Computed values

When HgZn4Te5 [Imm2] is calculated with HSE06 hybrid DFT, the calculated band gap is 1.64 eV.
When Rb2LiAlH6 [Fm-3m, cubic] is calculated with HSE06 hybrid DFT, the calculated band gap is 3.31 eV.
We ran HSE06 hybrid DFT on WB2Se2S2 [P3m1, trigonal] and found that its calculated band gap is 1.98 eV.
When RaBrF [P4/nmm] is calculated with HSE06 hybrid DFT, the calculated band gap is 6.01 eV.
When Rb2InSbO3 [R3m] is calculated with HSE06 hybrid DFT, the calculated band gap is 1.86 eV.
When ReIrP [F-43m, cubic] is calculated with DFT (PBEsol), the calculated band gap is 0.00 eV.
We ran DD-RSH-CAM with spin-orbit coupling on α-bismuth oxide and found that its calculated band gap is 3.47 eV. Experimentally, it has a band gap of 2.8 eV (approximate).
When NaLi2PtH3 [P4/mmm, tetragonal] is calculated with r2SCAN meta-GGA, the calculated band gap is 0.00 eV.
When Na3Ti2TcO9 [P2_1/c, monoclinic] is calculated with r2SCAN meta-GGA, the calculated band gap is 1.13 eV.
When SnIF [Pnma, orthorhombic] is calculated with r²SCAN+rVV10, the calculated band gap is 2.75 eV.
When Mo2TcAlSi5 [I4mm, tetragonal] is calculated with r2SCAN meta-GGA, the calculated band gap is 0.00 eV.
When TaNbNF7 [P2_1, monoclinic] is calculated with HSE06 hybrid DFT, the calculated band gap is 2.88 eV.
We ran r²SCAN+rVV10 on germanium telluride [P6_3mc, hexagonal] and found that its calculated band gap is 0.32 eV. In the lab, GeTe (distorted rock salt, R3m) shows a band gap of 0.6 eV.
We ran r²SCAN+rVV10 on BiPtSe [P2_13, cubic] and found that its calculated band gap is 0.00 eV. In experiments on BiPtSe (pyrite type), the band gap is 0 eV (a metal, no gap).
When Ba2P2Se6 [P21/c] is calculated with HSE06 hybrid DFT, the calculated band gap is 3.18 eV.
When Pd2Cu2Zn3Sn [R-3m, rhombohedral] is calculated with r²SCAN+rVV10, the calculated band gap is 0.00 eV.
We ran HSE06+D3 on lanthanum copper oxyselenide [P4/nmm, tetragonal] and found that its calculated band gap is 2.66 eV. As measured, it has a band gap of 2.82 eV.
When AcTaSiO6 [P312, trigonal] is calculated with HSE06 hybrid DFT, the calculated band gap is 5.14 eV.
We ran HSE06 hybrid DFT on aluminum thiophosphate [P-42c, tetragonal] and found that its calculated band gap is 3.73 eV.
When ErTeI [Pmmn, orthorhombic] is calculated with vdW-DF-cx (remark: 4f levels left out), the calculated band gap is 1.15 eV.
When PNO4 [P2_1/c, monoclinic] is calculated with HSE06 hybrid DFT, the calculated band gap is 3.90 eV.
When LiZnSb [F-43m] is calculated with HSE06 hybrid DFT, the calculated band gap is 1.41 eV.
When MgTiO(PO4)F [P2_12_12_1, orthorhombic] is calculated with HSE06 hybrid DFT, the calculated band gap is 4.60 eV.
We ran HSE06 hybrid DFT on Sr2YNbO6 [P21/c] and found that its calculated band gap is 4.89 eV. In the lab, it shows a band gap of 3.9 eV (powder, diffuse reflectance).
When KCuTe [P6_3/mmc, hexagonal] is calculated with HSE06 hybrid DFT, the calculated band gap is 1.65 eV.
We ran r²SCAN+rVV10 on NaMgBO3 [C2/m, monoclinic] and found that its calculated band gap is 3.98 eV.
We ran HSE06 hybrid DFT on CaBe2BN3 [Amm2, orthorhombic] and found that its calculated band gap is 3.13 eV.
When CsNbN2 [I-42d, tetragonal] is calculated with HSE06 hybrid DFT, the calculated band gap is 2.63 eV.
When LiBaInAs2 [I-4m2, tetragonal] is calculated with HSE06 hybrid DFT, the calculated band gap is 0.91 eV.
We ran r2SCAN meta-GGA on sodium orthotantalate [I-43m, cubic] and found that its calculated band gap is 5.26 eV.
When NH4GeH2Cl [P-1] is calculated with HSE06 hybrid DFT, the calculated band gap is 3.34 eV.
When SrAuP [Pnma, orthorhombic] is calculated with r²SCAN+rVV10, the calculated band gap is 0.44 eV.